Calculated properties

Experiment gives GaCuSe2 (I-42d) a volume of 21.76 Å³/atom (293 K, diffraction). With GGA-PBEsol, we obtain for chalcopyrite GaCuSe2 a V/N of 21.5 Å³ per atom. Calculations on the AlYN2 (11-20) surface [#156] (slab thickness = 6.9 Å) with GGA-PBEsol yield a surface energy σ of 0.89 J/m2. With GGA-PBEsol, we obtain for the FeB (001) surface [#62] (slab thickness = 5.9 Å) a surface energy σ of 3.28 J/m2. With rVV10, we obtain for Br substituting for Se (next to 3 Ge) in SnGeSe2 [Pmn21] (1 in 16) (remark: doubtful) a substitutional energy of 0.04 eV. With GGA-PBEsol, we obtain for the Cd2ZnMg3Te6 (010) surface [#8] (slab thickness = 6.8 Å) an electron affinity (EA) of 3.53 eV. Calculations on the Ga2PAs (100) surface [#31] (slab thickness = 7.9 Å) with r²SCAN (remark: doubtful: it includes the strain energy of another functional's geometry) yield a surface energy σ of 0.79 J/m2. With GGA-PBEsol, we obtain for InAlO3 [C2/m] a lattice parameter along the a axis of 12.84 angstrom, a unit-cell edge length b of 3.172 angstrom and a unit-cell edge length c of 5.924 angstrom. With r²SCAN, we obtain for the (11-20) surface of TaSiC2 [R3m] (4.8 Å film) a density of states within about 0.2 eV of the Fermi energy of 0.243 states/eV per atom. In experiments on bulk ZnTe (F-43m), the band gap is 2.39 eV (2 K). Calculations on the sphalerite ZnTe (110) surface (slab thickness = 10.7 Å) with SCAN yield a calculated direct band gap of 2.070 eV. Calculations on Sn2Ni3Sb2 [#12] with PET-OMat-S (machine-learned potential) yield a ΔE_f of -0.20 eV/atom. With PBE+D3(BJ), we obtain for the Zn3MgO4 (11-20) surface [#156] (slab thickness = 4.9 Å) an ionization potential of 5.71 eV. With GGA-PBE, we obtain for Cu3InO2 [#166] a ΔE_f of -0.42 eV/atom. With r²SCAN+rVV10, we obtain for WHf2ReSe8 [Pmm2] a calculated bandgap energy of 0.00 eV. With LAK, we obtain for Sn_{Al} (site 1 of 2) in Al2InAs3 [#156] (biaxially strained by -1% in the (0001) plane ({111} in cubic notation), substituted fraction 1/8) (remark: doubtful) a net magnetic moment of the simulation cell (spin only) of 0.444 μ_B and a largest single-site spin moment (m_max) of 0.084 μ_B. Calculations on a neutral Li interstitial in Zn2SeS [P-4m2] (under +2% of biaxial strain in the (001) plane, 32-atom cell, from the pure elements) with PET-OMAD-S+D3(BJ) (machine-learned potential) yield a formation enthalpy of -0.49 eV. With GGA-PBE, we obtain for the CoFe3 (010) surface [#65] (slab thickness = 4.0 Å) an electron work function of 3.71 eV. Calculations on neutral Ga_{Sb} (next to 2 Ga and 2 In) in AlGa2In5Sb8 [#38] (32 atoms per supercell) with r²SCAN yield a calculated energy of the lowest unoccupied state relative to the highest occupied state of 0.000 eV. Experimentally, HgTe (F-43m) has an electron affinity of 5.5 eV. With HSE06@PBE, we obtain for the (10-10) surface of HgTe [P3221] (9.6 Å film) an electron affinity (EA) of 3.93 eV. With GGA-PBEsol, we obtain for Ir2CeP2 [#129] a V/N of 16.1 Å³ per atom. With PET-OMAD-S (machine-learned potential), we obtain for Zr substituting for Hf in HfTiSi4 [F222] (1 in 6) a substitutional energy of -0.10 eV. Calculations on Ni4Pd2Fe [#12] with PET-OMat-S (machine-learned potential) (remark: without LO-TO splitting) yield a top zone-centre optical mode of 265 cm-1. Calculations on CuAg [#129] with r²SCAN yield a V/N of 14.4 Å³ per atom. With HSEsol, we obtain for a sheet of CdNiCl4 [C2/m] (1 layer) a largest single-site spin moment (m_max) of 1.692 μ_B. With GGA-PBE, we obtain for S_{P} (site 2 of 6) in AlBP2 [#6] (1/12 substitution) a lattice parameter along the a axis of 6.148 angstrom, a unit-cell edge length b of 3.606 angstrom, a unit-cell edge length c of 8.818 angstrom, an average distance from the dopant site to its 4 nearest neighbors of 2.376 angstrom and a volumetric strain based on volume per atom of 1.097 %. Calculations on the Pd4Se (001) surface [#114] (slab thickness = 11.3 Å) with GGA-PBEsol yield a surface energy σ of 1.42 J/m2. Calculations on the HgS (10-10) surface [#186] (slab thickness = 10.8 Å) with GGA-PBEsol yield a surface energy σ of 0.33 J/m2. Calculations on Sb_{Ge} (5-fold site) in IrLaGe3 [#107] (1/15 substitution) with r²SCAN yield a substitutional energy of 0.38 eV. With DFT-LDA, we obtain for a neutral C vacancy (next to 3 C) in SiC [Cm] (30-atom cell) (remark: doubtful) a density of states within about 0.4 eV of the Fermi energy of 0.182 states/eV per atom. Calculations on NbTaBi2O8 [#6] with GGA-PBEsol yield a hole effective mass (harmonic mean over directions) of 1.602 m0. With PET-MAD-S 1.6 (machine-learned potential), we obtain for neutral C_{N} (next to 5 Ta) in NbTa5C3N3 [#44] (pure-element reservoirs, 36-atom supercell) a formation enthalpy of 2.07 eV. Calculations on the (001) surface of NiB [Cmcm] (8.9 Å film) with GGA-PBE (remark: doubtful: it includes the strain energy of another functional's geometry) yield a surface energy σ of 2.45 J/m2. Calculations on neutral V_{Nb} in Nb3S4 [#176] (28-atom simulation cell, S-rich chemical potentials) with MACE-MPA-0 (machine-learned potential) yield a formation enthalpy of -0.33 eV.